Calculated properties

compound, space group, experimental value, functional, remark, cell volume per atom [Å3/atom]
VMn₂Ga, "Fm3̄m, #225", volume = 14.15 Å³/atom (diffraction), PBEsol, doubtful, 11.8
CuAgSnS₂Se, "P2₁, #4", -, r2SCAN, -, 23.2
In₂TaNbO₈, "C2, #5", -, r2SCAN, -, 12.2
Y₃Al₃In₂N₈, "P2/m, #10", -, r2SCAN, -, 12.2
ScV4Ru5, P4/mmm, -, MACE-MPA-0 (machine-learned potential), -, 14.2
ZrSnO₄, "I4₁md, #109", -, HSE06, -, 12.5
AuFeF₆, "P1̄, #2", -, r2SCAN+rVV10, -, 13.0
Mg₄TiIn, "Amm2, #38", -, SevenNet-l3i5 (machine-learned potential), -, 21.8
Cr₈Ru, "I4/mmm, #139", -, PBEsol, -, 11.5
FeCoNi₃, "I4mm, #107", -, PET-OMat-S (machine-learned potential), -, 11.0
Sc₂Si₃, "Fdd2, #43", -, SevenNet-0 (machine-learned potential), -, 16.8
Mg4GaSn5, P4/mmm, -, PET-OMat-S (machine-learned potential), -, 24.1
Al₂Te₅, "P1̄, #2", -, r2SCAN+D3(BJ), -, 32.5
Ta4Pt5, I4/mmm, -, r2SCAN, -, 16.3
Sr₂Ir₂GaGe, "P4mm, #99", -, r2SCAN, -, 23.4
ZrPt8, I4/mmm, -, r2SCAN, -, 15.7
Cd₂Hg₃Se₂Te₃, "Cm, #8", -, r2SCAN, -, 33.0
La₂LuScO₆, "P6̄m2, #187", -, SevenNet-0 (machine-learned potential), -, 15.8
Pb₃SeTe₂, "P4/nmm, #129", -, HSE06, -, 32.9
Ag₉Cu, "P2/m, #10", -, EAM (force field), -, 16.7
IrIn₂, "I4/mcm, #140", -, r2SCAN, -, 20.2
W₄Re₃MoSn₄, "Amm2, #38", -, r2SCAN+rVV10, -, 18.1
Sr₂Au₃Ga₆, "P6̄2m, #189", -, PBEsol, -, 20.9
W4Te7S, Pm, -, rVV10, -, 26.1